First-principles data

[LDA] C4N5S3 (space group P-1): mean atomic volume = 12.4 A^3/atom [measured: volume = 13.91 Å³/atom (293 K, diffraction)]
[SevenNet-0 (machine-learned potential)] Fe5Pt3 (space group C2/m): mean atomic volume = 13.4 A^3/atom
[r²SCAN+rVV10] CuSnS3 (space group P2_1/m): mean atomic volume = 22.3 A^3/atom
[PET-MAD-S 1.6 (machine-learned potential)] rhombohedral BaBiO3 (space group R-3): mean atomic volume = 16.5 A^3/atom [measured: volume = 16.58 Å³/atom (diffraction)]